rev-vdW-DF2 run on AlAsSiS (P3m1) finished: cell volume per atom = 22.8 A^3/atom
rSCAN run on La2Sc2Ge2N (I4/mmm) finished: cell volume per atom = 22.1 A^3/atom
GGA-PBEsol run on Sr2Pd2Mn2Si3Ge (C2) finished: cell volume per atom = 18.0 A^3/atom
LDA run on PbSn4SeTe4 (I4mm) finished: cell volume per atom = 30.0 A^3/atom
r2SCAN+SOC run on ZrGaAl (Pmma) finished: cell volume per atom = 17.9 A^3/atom
GGA-PBEsol run on CsRbNa2BrCl3 (Cm) finished: cell volume per atom = 31.4 A^3/atom
PET-OMAD-S (machine-learned potential) run on La2LuZr3Ga4 (C222) finished: cell volume per atom = 23.4 A^3/atom
PET-OMat-S (machine-learned potential) run on CuPbAsO4 (P-1), +1.5% biaxial strain in the (001) plane finished: cell volume per atom = 16.6 A^3/atom
HSE06+D3 run on β-GaSe (P63/mmc), +0.75% uniaxial strain along [1-100] finished: cell volume per atom = 25.2 A^3/atom; vs observed: unstrained GaSe (P63/mmc): volume 24.13 Å³/atom (diffraction)
vdW-DF3-opt1 run on CaCuPtSi2 (I-4m2), +2.4% biaxial strain in the (001) plane finished: cell volume per atom = 17.0 A^3/atom
SevenNet-0 (machine-learned potential) run on YAlV2O8 (I-4) finished: cell volume per atom = 11.0 A^3/atom
r2SCAN+D3(BJ)-ATM run on MgZnTe2 (Pmc21) finished: cell volume per atom = 30.7 A^3/atom
PET-OMAD-S (machine-learned potential) run on Ga2AlN2P (P3m1), +2% biaxial strain in the (11-20) plane finished: cell volume per atom = 14.0 A^3/atom
HSE06+D3(BJ) run on CdNSe2S (P-1) finished: cell volume per atom = 19.1 A^3/atom
HSE06+D3(BJ) run on CuSnS3 (R-3), -0.75% uniaxial strain along [0001] finished: cell volume per atom = 19.7 A^3/atom
r2SCAN+D3(BJ) run on InSbS4 (P2/m) finished: cell volume per atom = 22.9 A^3/atom
PET-OMat-S (machine-learned potential) run on LiAgRuH6 (P-6m2) finished: cell volume per atom = 10.3 A^3/atom
TM run on WPtAg (P4/nmm), +1.2% biaxial strain in the (001) plane finished: cell volume per atom = 16.0 A^3/atom
PET-OMat-S (machine-learned potential) run on ilmenite LiNbO3, +0.5% biaxial strain in the (0001) plane finished: cell volume per atom = 11.7 A^3/atom; vs observed: unstrained LiNbO3 (R-3): volume 11.26 Å³/atom (diffraction)
r²SCAN run on Al3P2As (P3m1), +2.25% biaxial strain in the (0001) plane finished: cell volume per atom = 22.0 A^3/atom
r²SCAN run on MgSeO4 (Pmn2_1) finished: cell volume per atom = 11.7 A^3/atom
GGA-PBEsol run on Ge8SiC (Imm2), -2.4% biaxial strain in the (001) plane finished: cell volume per atom = 19.5 A^3/atom
r²SCAN run on Sc2NiZn (P4/mmm) finished: cell volume per atom = 17.0 A^3/atom
GGA-PBEsol run on ZrTiGe (P-62m) finished: cell volume per atom = 17.6 A^3/atom
HSE06 run on ZrTiSi (Fmmm) finished: cell volume per atom = 17.2 A^3/atom
TM run on VTi2SiC4 (P3m1) (remark: doubtful: the cell isn't fully relaxed) finished: cell volume per atom = 11.9 A^3/atom
r²SCAN run on Cu2Tl2STe3 (C2) finished: cell volume per atom = 29.0 A^3/atom
GGA-PBEsol run on CaAgRhH6 (F-43m), -1.5% uniaxial strain along [001] finished: cell volume per atom = 9.1 A^3/atom
GGA-PBEsol run on W5Cu (P4/mmm) finished: cell volume per atom = 15.0 A^3/atom
r²SCAN run on CaCuO2 (P4/mmm), -1% uniaxial strain along [100] finished: cell volume per atom = 11.6 A^3/atom
GGA-PBEsol run on SrScS2Cl (C2/m) finished: cell volume per atom = 25.1 A^3/atom
AM05 run on Be4Te3O (P-43m) finished: cell volume per atom = 17.4 A^3/atom